Computed values

fluorite-type NiSi₂, +3% biaxial strain in the (111) plane by vdW-DF-C09 → average volume per atom 14 Å3/atom; vs lab value: unstrained NiSi2 (Fm-3m): volume = 13.17 Å³/atom (diffraction)
MnFe₂Co (Pmmm), -2.25% uniaxial strain along [100], other dimensions held by GGA-PBE → DOS near E_F (about ±0.2 eV) 0.913 states/eV per atom, average Fermi velocity 2.684 10⁵ m/s, spin polarization around the Fermi energy 56.10 %, largest single-site spin moment (m_max) 2.473 μ_B, strain energy 5.258 meV per atom, uniaxial stress (+ tensile, − compressive) -6.934 GPa